intermetallic TaRuNiAl in P4mm by AM05 -> D(E) averaged from about 0.2 eV below to about 0.2 eV above EF 0.832 states/eV per atom, mean carrier speed at the Fermi energy 3.427 10⁵ m/s
intermetallic PdCdAu2 in F222 by TM -> D(E) averaged from about 0.4 eV below to about 0.4 eV above EF 0.268 states/eV per atom, enthalpy of mixing ΔH_mix from the I4/mmm end members PdAu3 and PdCd3 -112.4 meV/atom
At2HSc in P63/mmc by HSE06+D3 -> cell volume per atom 25.8 Å^3/atom
ordered Zr2BTe0.5Se0.5 in P-6m2 by AM05 -> computed energy band gap 0.00 eV
tetragonal SrC2 in I4/mmm, +0.5% biaxial strain in the (100) plane by DFT (PBEsol) -> cell volume per atom 18.7 Å^3/atom [measured: unstrained SrC2 (I4/mmm): volume 19.09 Å³/atom (diffraction)]
ordered Mg0.5Zn0.5BeSe0.5S1.5 in Cm by r2SCAN+D3(BJ)-ATM -> cell volume per atom 18.1 Å^3/atom
MgZrSiO5 in Cc by DFT (r2SCAN) -> formation energy per atom -3.24 eV/atom
Sr2AgAuO4 in C2/m by hybrid DFT (HSE06) -> a-axis length 7.048 Å, cell length b 9.853 Å, unit cell dimension c 3.609 Å, mass per unit volume 7.211 g/cm³, average nearest-neighbor distance ⟨dNN⟩ 2.146 Å, β (conventional cell) 90.75 deg